r2SCAN+rVV10 predicts that RbCuWS4 (space group P21/m) has an electron effective mass m_n* (density of states) of 2.1 m_0, an effective density of states in the conduction band at 300 K of 7.5e+19 cm⁻³, an energy separation between the two lowest conduction bands of 0.14 eV, a hole effective mass of 1.5 m_0, a density-of-states mass m_d* for holes of 1.7 m_0 and an effective density of states in the valence band at 300 K of 5.5e+19 cm⁻³.

r2SCAN predicts that BaZrF6 (barium hexafluorozirconate) (space group R-3m) has a V/N of 15.5 Å3/atom. In experiments on BaZrF6 (Cmme), the volume is 15.02 Å³/atom (293 K, diffraction).

r2SCAN+rVV10 predicts that Pt4AgTe8 (space group F-43m) has a ΔE_f of -0.34 eV atom⁻¹.

r2SCAN gives W4Ta3 (space group I4/mmm) a g(E_F) of 0.51 per eV per atom.

r2SCAN gives Ga2FeTa3Hf3 (space group P-62m) an intraband plasma frequency of 4.09 eV, a Fermi-surface rms average of v_F of 4.28 ×10⁵ m/s, a product of electrical resistivity ρ and carrier mean free path λ of 13.2 ×10⁻¹⁶ Ω m², a lowest Drude plasma frequency of 1.99 eV, a ħω_p (max) of 6.50 eV and an electrical resistivity times electron mean free path (ρ·λ) for transport along the best axis of 5.42 ×10⁻¹⁶ Ω m².

r2SCAN+rVV10 gives PaBa2Na3Te6 (space group C2/m) a V/N of 35.8 Å3/atom.

r2SCAN+rVV10 gives ordered K0.5Na0.5CeS2 (space group Imma) an opposite-spin valence band edge below the VBM of 2.21 eV and an energy separation between the spin-up and spin-down conduction band minima of 0.19 eV.

r2SCAN + SOC predicts that MoGaScO6 (space group P42nm) has a VB spin splitting of 0.00 meV and a conduction-band spin splitting Δ_c of 0.00 meV.